DFT results

trifluorosulfonium tetrafluoroborate [R3] by optB86b-vdW => volume 15.8 Å^3/atom [lab value: (SF3)(BF4) (Pnma): volume 13.77 Å³/atom (diffraction)]
HgGa2SiP4 [I-4], (100) surface by r2SCAN => surface energy 0.76 J m⁻²
KNa5(PO4)2 [P21] by r2SCAN, for one domain at 0 K => magnitude of d33 along [001] 0.0 pC/N
Sr4Be2Al6O3(BO3)8 [R32] by PBE0 => volumetric mass density 2.62 g/cc, energy above the convex hull of competing phases 34 meV per atom
ZnGa2GeN4 [I-42m] by G0W0 with spin-orbit coupling => calculated energy gap 3.19 eV [lab value: ZnGa2GeN4 (alloy, P63mc): band gap 3.02 eV]
Sc2FeCu [Fm-3m], (110) surface by r2SCAN => vacuum work function 3.73 eV
Ba4Pd [I4/mmm], start: r²SCAN by G0W0 from r2SCAN => G0W0 electron lifetime at 2 eV 2.7 fs, inelastic mean free path (IMFP) of 2 eV electrons from G₀W₀ 0.8 nm, quasihole lifetime at 2 eV from one-shot GW 2.9 fs, G0W0 hole inelastic mean free path at 2 eV 1.3 nm, inelastic mean free path (IMFP) of 5 eV electrons from G₀W₀ 0.3 nm
V6NiZn [Pm-3] by r2SCAN => volumetric mass density 6.86 g/cc, energy above the convex hull of competing phases 26 meV per atom, cohesion energy 4.35 eV/atom, electronic density of states at the Fermi level N(EF) 1.34 per eV per atom
Ag2Ga2TeS3 [C2] by HSE06 => ΔHf -0.56 eV/atom
magnesium tetraboride [P6/mmm] by r2SCAN+rVV10 => ΔHf 0.13 eV/atom [lab value: MgB4 (Pnma): formation enthalpy -105.02 kJ/mol, or -0.21769 eV/atom (powder, 298.15 K, equilibrium pressure)]
SrCaO2 [P4/mmm] by DD-r2SCANH with spin-orbit coupling => calculated energy gap 6.28 eV
ZnNiO2 [P4/mmm] by r2SCAN+U => maximum on-site magnetic moment 1.67 μ_B, magnetisation μ0M 0.00 T, magnetic energy difference ΔE = E_other − EFM (lowest-energy other order) -112 meV per magnetic atom